DFT results

1. cesium lutetium selenide CsLu7Se11 (space group Cmce, #64), on the r2SCAN+rVV10 structure: HSE06 calculated bandgap 2.25 eV
2. tetragonal CsAuCl3 perovskite, on the r2SCAN+rVV10 structure: PBEsol with its own U and V calculated bandgap 0.23 eV
3. palladium chromium oxide PdCrO2 (space group R-3m, #166): PBE0 a-axis lattice constant 2.937 Å, lattice constant c 17.961 Å; vs lab value: a = 2.923, c = 18.093 Å (delafossite, 300 K, hexagonal setting, synchrotron X-ray powder diffraction)
4. cristobalite-type BPO4 (space group I-4, #82): SCAN calculated bandgap 8.21 eV